{"formula": "GeS2Se2Sn", "sg": "Pm", "case": "nanosheet, 1 layer thick", "xc": "LDA", "remark": "doubtful", "IP [eV]": 5.99}
{"formula": "(10-10)-oriented wurtzite CuH surface", "case": "d_slab = 7.3 Å", "xc": "PBE", "remark": "doubtful: it includes the strain energy of another functional's geometry", "surface energy σ [J/m2]": 0.59}
{"formula": "CdPtF6", "sg": "R-3", "case": "neutral Cd-on-Pt antisite, 32-atom cell, from the pure elements", "xc": "SevenNet-l3i5 (machine-learned potential)", "E_f [eV]": 0.34}
{"formula": "AlNbO4", "sg": "Pnc2", "case": "aluminum-site zinc (ZnAl), on 1 of 4 sublattice sites", "xc": "r2SCAN", "net magnetic moment of the simulation cell (spin only) [Bohr magnetons]": 1, "largest local magnetic moment (spin contribution) [Bohr magnetons]": 0.353}
{"formula": "(100)-oriented AsSiTa surface", "sg": "P4/nmm", "case": "d_slab = 3.5 Å", "xc": "PBE", "density of states within about 0.2 eV of the Fermi energy [states/eV per atom]": 0.530}
{"formula": "(11-20)-oriented LiSbTe2 surface", "sg": "R-3m", "case": "d_slab = 4.3 Å", "xc": "HSE06", "electron affinity [eV]": 3.26}
{"formula": "Al3NO3", "sg": "R-3m", "xc": "PBEsol", "a-axis lattice constant [Å]": 5.635, "length of lattice vector c [Å]": 14.01}
{"formula": "NbSeTe", "sg": "P-6m2", "case": "neutral oxygen in an interstitial position (O_i), pure-element reservoirs, 24-atom supercell", "xc": "r2SCAN+rVV10", "remark": "doubtful: it includes the strain energy of another functional's geometry", "E_f [eV]": -2.25}
{"formula": "GeO8SiSn2", "sg": "Imm2", "xc": "PBE", "me* [m_e]": 0.22}
{"formula": "MoSSe", "sg": "P3m1", "case": "sheet, 1 layer", "xc": "PBE+D3(BJ)", "formation energy from the elements [eV/atom]": -0.74}
{"formula": "CdLi3", "sg": "Pm-3m", "xc": "PBE", "volume [Å3/atom]": 18.6}
{"formula": "ordered GaP0.5As0.5", "sg": "Cm", "case": "-0.75% biaxial strain in the (11-20) plane ({110} of the parent cubic lattice)", "observed": "unstrained GaP0.5As0.5 (alloy, F-43m): band gap = 2.0 eV (300 K)", "xc": "PBEsol", "calculated max. energy gap near EF [eV]": 0.973, "calculated energy separation between the highest filled and lowest empty states [eV]": 0.973}